Calculated properties

With r²SCAN, we obtain for Hf4MnRu3 (P4/mmm) a magnetisation of 0.022 T and a spin polarisation at Fermi level of -45 %.
With r²SCAN, we obtain for IrMn₂Ti₃ (#123) a magnetisation of 0.098 T and a spin polarisation at Fermi level of -64 %.
With r²SCAN, we obtain for CoMnB (#69) a magnetisation of 0.80 T and a spin polarisation at Fermi level of 52 %.
With r²SCAN, we obtain for In₂AuLa₆ (#189) a magnetisation of 0.038 T and a spin polarisation at Fermi level of -2 %.
Calculations on Y2CrSbO7 (Imma) with r2SCAN+U yield a magnetisation of 0.26 T. As measured, Y2CrSbO7 (pyrochlore, Cr/Sb disordered, Fd-3m) has a saturation moment per atom of 0.2355 μB (powder, in a saturating field, SQUID magnetometry).
Calculations on Ir₇RhCr₄ (#2) with r²SCAN yield a magnetisation of 0.061 T and a spin polarisation at Fermi level of -5 %.
Calculations on V2O3(OH) (Pm) with r2SCAN+U yield a magnetisation of 0.55 T.
With r²SCAN, we obtain for GaRhRuV (#99) a magnetisation of 0.25 T and a spin polarisation at Fermi level of 84 %.